Computed values

formula	symmetry	system	functional	result	lab value
KAlSiO4	P31c	-2% biaxial strain in the (0001) plane	PBEsol	relative change in the (0001) interplanar spacing 0.663 %	-
SrMgS$_2$	No. 166	-	HSE06@PBE	calculated direct band gap 4.285 eV	-
BiTiO$_3$	No. 160	-	PET-OMat-S (machine-learned potential)	maximum zone-centre vibrational frequency of the computational cell 664.1 1/cm	-
AgLiZnS2	I-4m2	-	PBEsol	atomic volume 16.8 A^3/atom	-
ZrVS$_2$Te$_2$	No. 156	-	PBE+D3(BJ)	formation enthalpy -0.84 eV atom⁻¹	-
CuAu-I-type GaAs$_{0.5}$Sb$_{0.5}$	-	-	r²SCAN	compression modulus 62 GPa	-
In$_7$AlP$_6$Sb$_2$	No. 6	-	PET-OMat-S (machine-learned potential)	Debye characteristic temperature from elastic data 263.3 K	-
Fe$_{13}$Co$_3$	No. 123	+3% (001) biaxial strain	PBE	magnetic moment per atom 2.40 μ_B/atom	-
CsCdI$_2$Br	No. 47	+2.4% [010] uniaxial strain	PET-MAD-S 1.6 (machine-learned potential)	minimum optical phonon frequency ω$_{min}$ at the Γ point (imaginary modes negative) 29.49 1/cm	-
CdHgZn$_2$S$_4$	No. 8	P = 6 GPa	PBE0@PBE	calculated bandgap 2.72 eV	-
palladium	No. 225	-2% (001) biaxial strain	GFN1-xTB (tight binding)	energy difference ΔE with respect to the unstrained lattice -0.207 meV/atom; direction-averaged in-plane stress σ$_{ip}$ (positive for tension) -0.635 GPa	-
Na3BiFe2O6	C2/m	-	r²SCAN	maximum spin magnetic moment on a single atom 4.070 Bohr magnetons	-
cadmium aluminum selenide	No. 227	-	PBEsol	atomic volume 22.6 A^3/atom	CdAl2Se4 (I-4): volume = 25.20 Å³/atom (diffraction)
La$_2$GaAlS$_6$	No. 12	-	LDA	mean distance between the sulfur site and the 2 closest atoms 2.388 Å	-
chalcopyrite cadmium silicon arsenide	No. 122	+4.5% (001) biaxial strain	WC	atomic volume 24.3 A^3/atom	-
HfZr$_2$TaSe$_8$	No. 10	-1.2% [001] uniaxial strain	PBE+D3(BJ)	atomic volume 23.0 A^3/atom	-